{"formula": "hcp cadmium", "sg": "No. 194", "xc": "WC", "average volume per atom [Å³ per atom]": 20.7, "lab value": "volume 21.59 Å³/atom (diffraction)"}
{"formula": "monoclinic SiGeN2O", "sg": "No. 4", "xc": "DFT (PBEsol)", "average volume per atom [Å³ per atom]": 12.9}
{"formula": "monoclinic AlB7N6P2", "sg": "No. 6", "case": "at 1.5 GPa", "xc": "PBE+D3(BJ)", "average volume per atom [Å³ per atom]": 11.2}
{"formula": "As2Sb2SeTe5", "sg": "Cm", "xc": "DFT (PBEsol)", "average volume per atom [Å³ per atom]": 28.5}
{"formula": "K2NiF4-type potassium tetrafluoromanganate(II)", "case": "-1.5% uniaxial strain along [110]", "xc": "SevenNet-l3i5+D3(BJ) (machine-learned potential)", "average volume per atom [Å³ per atom]": 16.8}
{"formula": "antifluorite magnesium germanide", "sg": "No. 225", "case": "at 1 GPa", "xc": "DFT (r2SCAN)", "average volume per atom [Å³ per atom]": 21.0}
{"formula": "Mg4STe3", "sg": "P-4m2", "case": "+0.75% biaxial strain in the (001) plane", "xc": "PET-OMat-S (machine-learned potential)", "average volume per atom [Å³ per atom]": 31.4}
{"formula": "Ba4PbTi5O15", "sg": "P4/mmm", "case": "-1% uniaxial strain along [110]", "xc": "DFT (r2SCAN)", "average volume per atom [Å³ per atom]": 12.6}
{"formula": "trigonal Mg4Hg2Se5Te", "sg": "No. 156", "xc": "DFT (PBEsol)", "average volume per atom [Å³ per atom]": 28.1}
{"formula": "tetragonal barium oxide", "sg": "No. 129", "xc": "DFT-LDA", "average volume per atom [Å³ per atom]": 19.1}
{"formula": "monoclinic Ir2NbHfO8", "sg": "No. 12", "case": "+2% uniaxial strain along [001]", "xc": "DFT (PBEsol)", "average volume per atom [Å³ per atom]": 11.3}
{"formula": "orthorhombic lanthanum lutetium oxide", "xc": "DFT (PBE)", "average volume per atom [Å³ per atom]": 14.7}
{"formula": "monoclinic In4Sb3I3", "sg": "No. 10", "case": "-2.25% biaxial strain in the (001) plane", "xc": "PET-MAD-S 1.6 (machine-learned potential)", "average volume per atom [Å³ per atom]": 33.6}
{"formula": "Ni3Al", "sg": "Fm-3m", "case": "at 12 GPa", "xc": "WC", "average volume per atom [Å³ per atom]": 10.5}
{"formula": "Si7C", "sg": "P3m1", "xc": "PET-MAD-S 1.6 (machine-learned potential)", "average volume per atom [Å³ per atom]": 17.6}
{"formula": "trigonal Ga4N3As", "sg": "No. 156", "xc": "PET-MAD-S 1.6 (machine-learned potential)", "average volume per atom [Å³ per atom]": 13.7}
{"formula": "trigonal ordered KSnAs0.5Sb0.5", "sg": "No. 156", "case": "-2% uniaxial strain along [1-100]", "xc": "PET-OMAD-S+D3(BJ) (machine-learned potential)", "average volume per atom [Å³ per atom]": 30.9}
{"formula": "rhombohedral Zr3HfCN3", "sg": "No. 160", "xc": "DFT (r2SCAN)", "average volume per atom [Å³ per atom]": 12.2}
{"formula": "1T-hafnium diselenide", "xc": "PET-OMat-S+D3(BJ) (machine-learned potential)", "average volume per atom [Å³ per atom]": 24.3}
{"formula": "trigonal GST-147", "case": "-1.5% biaxial strain in the (0001) plane", "xc": "rev-vdW-DF2", "average volume per atom [Å³ per atom]": 31.2}
{"formula": "hexagonal VCsBr3", "sg": "No. 194", "xc": "SevenNet-l3i5 (machine-learned potential)", "average volume per atom [Å³ per atom]": 34.3, "lab value": "volume 31.36 Å³/atom (diffraction)"}
{"formula": "orthorhombic PdSr2O3", "sg": "No. 71", "xc": "DFT (PBEsol)", "average volume per atom [Å³ per atom]": 14.8, "lab value": "volume 15.10 Å³/atom (diffraction)"}
{"formula": "tetragonal ordered Hf0.5Zr0.5O2", "sg": "No. 115", "case": "+4.5% biaxial strain in the (001) plane", "xc": "PET-OMat-S+D3(BJ) (machine-learned potential)", "average volume per atom [Å³ per atom]": 12.0}
{"formula": "tetragonal RuTiSr2O6", "sg": "No. 87", "case": "-1.2% biaxial strain in the (001) plane", "xc": "DFT (PBE)", "average volume per atom [Å³ per atom]": 12.0}